Simulation summary

orthorhombic Zr₃Mn₂Cu in Cmmm, no. 65
functional: PET-OMat-S (machine-learned potential)
remark: without LO-TO splitting
highest zone-center phonon frequency: 209 cm⁻¹

orthorhombic In₂S₂Te in Immm, no. 71
functional: r2SCAN
volume: 27.4 Å³ per atom

orthorhombic BaPbTi₂O₆ in Amm2, no. 38
functional: HSE06
calculated smallest direct gap: 3.776 eV

Mo3Co4Ni5 in P4/mmm, -2.25% uniaxial strain along [110], other dimensions held
functional: PET-OMat-S (machine-learned potential)
energy relative to the unstrained cell: 7.392 meV/atom
uniaxial stress, positive in tension: -9.298 GPa

NaLiWO4 in I-4, on the lattice of NaLiCrO4
functional: DD-RSH-CAM
calculated band gap: 9.40 eV

tetragonal CaCuSb₂ in P4/nmm, no. 129
functional: PBEsol+SOC
calculated band gap: 0.00 eV

tetragonal Cs₃RbSe₂ in P4̄m2, no. 115
functional: PBEsol
static dielectric constant: 6.7

hexagonal MoWN₂ in P6̄m2, no. 187, at 10 GPa
functional: r²SCAN-L
density of states within about 0.4 eV of the Fermi level: 0.556 states/eV per atom

La2SbTe in Imma
functional: r2SCAN
formation energy: -1.73 eV per atom

hexagonal Ba₄Rh₂AuZn in P6̄m2, no. 187
functional: TM
density of states within about 0.2 eV of the Fermi level: 0.854 states/eV per atom

V5S4Se6 in P3m1, -3.6% uniaxial strain along [1-100], other dimensions held
functional: LDA
density of states within about 0.4 eV of the Fermi level: 0.637 states/eV per atom

Ti2Cu3 in I4/mmm, +1% biaxial strain in the (001) plane, other dimensions held
functional: HISS
calculated band gap: 0.00 eV

tetragonal CaCoNiSn₂ in I4̄m2, no. 119
functional: LDA
bulk modulus: 88 GPa

wurtz-stannite AgCd₂GaS₄, -4.5% biaxial strain in the (001) plane, other dimensions held
functional: TASK
hole mass (harmonic mean over directions): 0.652 m_e

WAs2 in C2/m, +1.6% biaxial strain in the (001) plane
functional: r2SCAN
longest distance from As to its first shell of neighbours: 3.002 Å
strain normal to the (001) plane: -1.057 %

monoclinic C₁₀H₈I₂N₂Ni in C2/c, no. 15
functional: r²SCAN+rVV10
mean distance from the Ni site to its 2 nearest neighbours: 1.929 Å

cubic lanthanum gallium oxide in Pm3̄m, no. 221
functional: BEEF-vdW
calculated smallest direct gap: 3.425 eV
experimental value: LaGaO3 (Pnma): band gap 4.4 eV

monoclinic PdGeS₄ in P2/m, no. 10
functional: PET-OMAD-S (machine-learned potential)
remark: doubtful: it includes the strain energy of another functional's geometry
formation energy: -0.31 eV per atom

tetragonal rubidium monouranate in I4/mmm, no. 139
functional: LDA+SOC
volume: 17.8 Å³ per atom

cubic TaIrCu₄ in F4̄3m, no. 216
functional: r2SCAN
density: 13.83 g/cm³
mean distance to the nearest neighbour: 2.502 Å
lattice constant a: 6.704 Å
mean distance from the Ir site to its 16 nearest neighbours: 2.810 Å

orthorhombic SnSb₃ in Pmm2, no. 25
functional: WC
remark: doubtful: it includes the strain energy of another functional's geometry
formation energy: 0.01 eV per atom

triclinic C₁₆H₂₂O₈ in P1̄, no. 2
functional: rVV10
calculated smallest direct gap: 2.625 eV

W2MoS4Se2 in P-6m2
functional: HSE06
remark: doubtful: it includes the strain energy of another functional's geometry
formation energy: -0.82 eV per atom

monoclinic PtZn₂Ag₂ in Cm, no. 8
functional: HSEsol
density of states within about 0.2 eV of the Fermi level: 0.197 states/eV per atom